r²SCAN+D3(BJ) predicts that GaB3N3P (space group P3m1) (lattice fixed to that of AlB3N3P) has an electron effective mass m* of 0.42 m0. LDA gives Zn3CTe (space group Pmmm) a theoretical density of 6.691 g/cm^3, a nearest-neighbor distance averaged over all atoms of 2.163 Å, a lattice parameter along the a axis of 3.367 Å, a cell parameter along the b axis of 3.838 Å, a c lattice constant of 6.448 Å and a mean Te-site bond distance (CN = 4) of 2.707 Å. PBEsol gives matlockite-type BaFBr a volume of 24.4 Å³/atom. In the lab, BaFBr (P4/nmm) shows a volume of 25.20 Å³/atom (diffraction). GFN1-xTB (tight binding) gives GeSi4C5 (space group P3m1) a volume of 11.5 Å³/atom. PBEsol gives tetragonal perovskite monostrontium ruthenate (space group I4/mcm) (biaxially strained by +0.5% in the (001) plane) a mean density of states in a window of roughly ±0.2 eV centred on E_F of 0.560 states/eV per atom, a spin polarization near E_F of -18.51 %, a maximum atom-resolved spin moment of 0.837 Bohr magnetons, a strain energy of 0.604 meV per atom and a mean in-plane normal stress in the tension-positive convention of 1.469 GPa. Measurements on unstrained SrRuO3 (Pnma) find an ordered moment of 1.4 μB (for Ru, neutron powder diffraction). rVV10 predicts that hafnium zirconate (space group I41/a) (remark: doubtful) has a hole effective mass (harmonic mean over directions) of 1.625 m0. SCAN gives indium gallium aluminum phosphide (In2Ga3AlP6) (space group Cm) (under uniaxial strain of +3% in the [010] direction) a theoretical lowest direct bandgap of 1.372 eV. PET-OMat-S+D3(BJ) (machine-learned potential) predicts that In4Ga3AlN8 (space group Pm) (+1.5% shear strain between [001] and [010]) has a strain energy of 0.637 meV per atom and a stress in shear of 0.990 GPa.